crystal  space group  lab value  theory  result
strontium cerium oxide (SrCeO3)  R3c  SrCeO3 (Pnma): formation enthalpy -1687 kJ/mol (298.15 K, solution calorimetry in HCl + KI)  a learned potential, on a structure that the potential relaxed and DFT didn't  volume of the MLFF-optimized structure without DFT optimization 15.96 Å^3/atom; MLFF formation energy E_form of the MLFF-optimised structure without DFT re-optimisation -3.491 eV per atom; energy relative to competing phases from a machine-learning potential, on a geometry optimized with the potential but not with DFT 49 meV atom⁻¹
B4As3S4  P-3  -  G0W0 with spin-orbit coupling  calculated band-gap energy 1.8 eV